{"compound": "fluorite-type Al2Cu", "method": "rev-vdW-DF2", "volume per atom [Å³ per atom]": 16.1, "measured": "Al2Cu (I4/mcm): volume 14.96 Å³/atom (diffraction)"}
{"compound": "bismuth(III) phosphate (BiPO4)", "space_group": "I4_1/amd", "method": "PBE0+D3(BJ)-ATM", "calculated band gap [eV]": 6.46, "measured": "BiPO4 (P21/c): band gap 4.49 eV (powder, diffuse reflectance)"}
{"compound": "silver aluminum oxide (AgAlO2)", "space_group": "R3m", "system": "P = 4.5 GPa", "method": "DFT (LDA)", "electron band mass [m₀]": 0.37}
{"compound": "Co3Fe4Pt", "space_group": "P4/mmm", "method": "EAM (force field)", "remark": "doubtful: it relaxed to a cell whose proportions differ from the given one's by over 8%", "lowest zone-centre optic mode frequency (negative when imaginary) [cm^-1]": 89.76}
{"compound": "ScAl5N6", "space_group": "C2/m", "method": "PET-OMat-S+D3(BJ) (machine-learned potential)", "lowest zone-centre optic mode frequency (negative when imaginary) [cm^-1]": 251.2}
{"compound": "AlGa2O6Sc", "space_group": "R3", "method": "DFT-PBEsol", "static k value": 15.4}
{"compound": "ZrTi3O8", "space_group": "Immm", "system": "+1% biaxial strain in the (001) plane", "method": "DFT-PBE", "remark": "doubtful", "electron band mass [m₀]": 1.00}
{"compound": "Cr4MgTe8", "space_group": "R-3m", "method": "DFT-r2SCAN", "average DOS within approximately ±0.4 eV of the Fermi level [states/eV per atom]": 0.375, "spin polarization near the Fermi level [%]": 31.78, "largest local magnetic moment (spin contribution) [Bohr magnetons]": 3.298}
{"compound": "tungsten triselenide (WSe3)", "space_group": "P4/ncc", "method": "HSE06@PBE", "calculated lowest direct bandgap [eV]": 0.937}
{"compound": "AuBr4Ga", "space_group": "C2/m", "method": "DFT (LDA)", "electron band mass [m₀]": 0.47}
{"compound": "LiNa2O4Sb", "space_group": "P-6m2", "system": "+0.5% isotropic strain within the (0001) plane", "method": "DFT-PBEsol", "strain-induced change in total energy [meV/atom]": 0.277, "mean in-plane stress (negative in compression) [GPa]": 0.895}
{"compound": "Er2Mn13Fe4", "space_group": "R3m", "method": "DFT-PBE", "formation energy from the elements [eV per atom]": 0.01}
{"compound": "bismuth monotelluride (BiTe)", "space_group": "Fm-3m", "method": "SevenNet-l3i5 (machine-learned potential)", "volume per atom [Å³ per atom]": 34.5, "measured": "volume 33.85 Å³/atom (diffraction)"}
{"compound": "Pb4SSeTe2", "space_group": "Pmm2", "system": "+0.8% biaxial strain in the (001) plane", "method": "DFT-HSE06", "remark": "doubtful: the step to a band edge, which was taken from another method's bands, may not hold here", "calculated band gap [eV]": 0.98}
{"compound": "NbSi8Ti3", "space_group": "C222", "method": "SCAN", "calculated band gap [eV]": 0.00}
{"compound": "zinc-blende gallium antimonide", "method": "PET-MAD-S 1.6 (machine-learned potential)", "volume per atom [Å³ per atom]": 28.9}
{"compound": "ordered Si0.5Ge0.5", "space_group": "Amm2", "system": "+1.2% isotropic strain within the (100) plane", "method": "DFT-PBE", "volume per atom [Å³ per atom]": 22.5}
{"compound": "C7Si6Sn", "space_group": "R3m", "system": "(0001) biaxial strain, ε∥ = +2%, ε⊥ = 0", "method": "PET-OMat-S (machine-learned potential)", "strain-induced change in total energy [meV/atom]": 13.12, "mean in-plane stress (negative in compression) [GPa]": 8.941}
{"compound": "BaPb2S3", "space_group": "P-3m1", "method": "DFT-PBEsol", "remark": "doubtful", "orientationally averaged electronic relative permittivity εr,∞": 9.596}
{"compound": "Bi2GeSb2Te7", "space_group": "P-3m1", "method": "HSE06@PBE", "remark": "doubtful: the step to a band edge, which was taken from another method's bands, may not hold here", "calculated lowest direct bandgap [eV]": 0.438}
{"compound": "SSeZr", "space_group": "P3m1", "method": "PBE+D3(BJ)", "volume per atom [Å³ per atom]": 23.3}
{"compound": "Al2CoCu", "space_group": "Fm-3m", "method": "SevenNet-0 (machine-learned potential)", "volume per atom [Å³ per atom]": 12.2}
{"compound": "S8Sn3Zr", "system": "two-dimensional (2D) nanosheet, uniaxial strain εyy = +0.75%, y in-plane and ⊥ shortest lattice vector", "method": "PBE0@PBE", "calculated lowest direct bandgap [eV]": 2.809}
{"compound": "Ge3Si", "space_group": "P-6m2", "method": "DFT-PBE", "volume per atom [Å³ per atom]": 22.8}